Task: estimate the vdW-DF result for F6 K1 Nb1 [Fm3̄m].
Answer: calculated smallest direct gap 5.354 eV

Experimentally, Bi2 S3 (Pnma) has a smallest direct gap of 1.7 eV (electrodeposited film).
Q: What does PBEsol+D3(BJ) give for Bi2 S3 [R3̄c]?
A: The calculated smallest direct gap is 1.290 eV.

Q: What does DFT-PBEsol give for Ga1 Nb1 O4 [C2/m]?
A: The static permittivity is 15.8.

Task: estimate the revTPSS result for ordered Rb₀.₅K₀.₅ZnAs [P3̄m1].
Answer: mean electron mass 0.06 electron masses

Q: What does EV93 give for H2 Na1 Pt1 Rb1 [R3m] (remark: doubtful)?
A: The hole mass (harmonic mean over directions) is 2.675 m_e.

Q: What does PET-OMAD-S (machine-learned potential) give for chalcopyrite-type ZnSnSb₂ (+2.4% isotropic strain within the (001) plane)?
A: The energy relative to the unstrained cell is 6.141 meV/atom and the mean in-plane stress, positive in tension is 1.317 GPa.

Q: What does DFT-r2SCAN give for Ir1 Mo1 Zn1 [P4mm]?
A: The volume is 14.4 Å³ per atom.

Q: What does MS-PBEl give for ordered PbSe₀.₅Te₀.₅ [P4/nmm]?
A: The volume is 32.1 Å³ per atom.

Task: estimate the MACE-MPA-0 (machine-learned potential) result for Ag2 H6 Sn1 [P3̄m1].
Answer: energy of formation 0.36 eV per atom

Experimentally, MgSiO3 (enstatite, Pbca) has a band gap of 8.8 eV (300 K, normal-incidence specular reflectance).
Task: estimate the WC result for high-pressure clinoenstatite (MgSiO3) [C2/c].
Answer: calculated smallest direct gap 4.915 eV

Task: estimate the optB88-vdW result for Cu3 V1 [Pm3̄m].
Answer: volume 12.9 Å³ per atom

Experimentally, NbN (Fm-3m) at ambient pressure has a band gap of 0 eV (a metal, no gap).
Q: What does DFT (LDA) give for WC-type NbN (P = 7.5 GPa)?
A: The calculated band gap is 0.00 eV.

Q: What does PET-MAD-S 1.6 (machine-learned potential) give for F6 In1 Y1 [Fm3̄m]?
A: The energy of formation is -3.61 eV per atom.

Experimentally, NbCo2Sn (Fm-3m) has a saturation moment per atom of 0.13 μB (L2_1).
Task: estimate the DFT-r2SCAN result for Heusler NbCo₂Sn.
Answer: net moment 0.75 μB per atom

Q: What does PET-OMat-S (machine-learned potential) give for K2 Pd1 S2 [Cmc2₁]?
A: The energy of formation is -0.91 eV per atom.

Task: estimate the DFT-HSE06 result for Ga1 V1 [P2₁/m].
Answer: density of states within about 0.4 eV of the Fermi level 0.356 states/eV per atom

Q: What does DFT-PBEsol give for Cl1 F5 Fr2 Ga1 Na1 [I4mm]?
A: The volume is 19.6 Å³ per atom.

Task: estimate the r2SCAN+D3(BJ) result for BaZrTe3 [Cmmm].
Answer: density of states within about 0.2 eV of the Fermi level 0.078 states/eV per atom

Task: estimate the vdW-DF-cx result for ordered ReS₀.₅Se₁.₅ [P3̄m1].
Answer: energy of formation -0.15 eV per atom

Q: What does DFT-r2SCAN give for Nb1 W1 Zr1 [Imma] (constrained to the NbVW lattice)?
A: The resistivity at 300 K is 30.1 μΩ cm.

Q: What does DFT-PBEsol give for O5 Sb2 Si1 [Cmc2₁]?
A: The mean electron mass is 0.39 electron masses.

Task: estimate the DFT-PBEsol result for I4 In1 Li2 Tl1 [P2/m].
Answer: hole mass (harmonic mean over directions) 0.432 m_e, shear modulus (Hill average) 8.96 GPa, Young's modulus (Hill average) 23.34 GPa, Poisson's ratio (Hill average) 0.302 and longitudinal speed of sound in a polycrystal 2.428 km/s

Experiment gives ZrPd2Al (Fm-3m) a band gap of 0 eV (Heusler, a metal, no gap).
Q: What does DFT-HSE06 give for Heusler ZrPd₂Al [Fm3̄m]?
A: The calculated band gap is 0.00 eV.

Q: What does PET-MAD-S 1.6 (machine-learned potential) give for Fr4ZnP2 [R-3m]?
A: The volume is 43.9 Å³ per atom.

Q: What does DFT-PBEsol give for Ni1 Ru1 [R3̄m]?
A: The lowest optical phonon at the zone centre (negative if imaginary) is 141.1 cm⁻¹.

Task: estimate the DFT-PBEsol result for ordered PdAl₀.₇₅In₁.₂₅ [P4̄3m].
Answer: density of states within about 0.4 eV of the Fermi level 0.394 states/eV per atom, highest zone-centre vibration of the computed cell 229.2 cm⁻¹ and energy of mixing from PdAl2 and PdIn2 in the Fm-3m structure 51.31 meV/atom

Task: estimate the DFT-r2SCAN result for ordered Sc₀.₅Ga₀.₂₅Al₀.₂₅N [P4/mmm] (+2.4% isotropic strain within the (001) plane).
Answer: energy relative to the unstrained cell 14.38 meV/atom and mean in-plane stress, positive in tension 8.932 GPa

Q: What does PET-MAD-S 1.6 (machine-learned potential) give for D019 MoIr₃ (-1.2% isotropic strain within the (112̄0) plane)?
A: The lowest optical phonon at the zone centre (negative if imaginary) is 93.51 cm⁻¹.

Q: What does DFT-HSE06 give for CuAu-ordered Ga₀.₅Al₀.₅N (remark: doubtful: it includes the strain energy of another functional's geometry)?
A: The energy of formation is -1.06 eV per atom.

Q: What does DFT-HSE06 give for B2 W2 Zr1 [I4/mmm]?
A: The calculated band gap is 0.00 eV.

Task: estimate the DFT-PBEsol result for ordered Sn₀.₁₂₅Ge₀.₁₂₅Si₀.₇₅ [P4̄2m] (+2.4% biaxial strain parallel to (001), zero out-of-plane strain) (remark: without LO-TO splitting).
Answer: top optical phonon 441 cm⁻¹

Q: What does DFT-HSE06 give for ordered Sc₀.₅Al₀.₅N [P4̄m2] (-1% isotropic strain within the (001) plane)?
A: The calculated band gap is 3.35 eV.